| Compound | Symmetry | System | experiment | Functional | Calculated lowest direct bandgap [eV] |
|---|---|---|---|---|---|
| orthorhombic BN | Fmm2 | pressure: 2 GPa | BN (hexagonal (layered), P63/mmc): smallest direct gap = 6.42 eV (film, 300 K, photocurrent excitation spectroscopy) | GW (G0W0@HSE06) | 6.854 |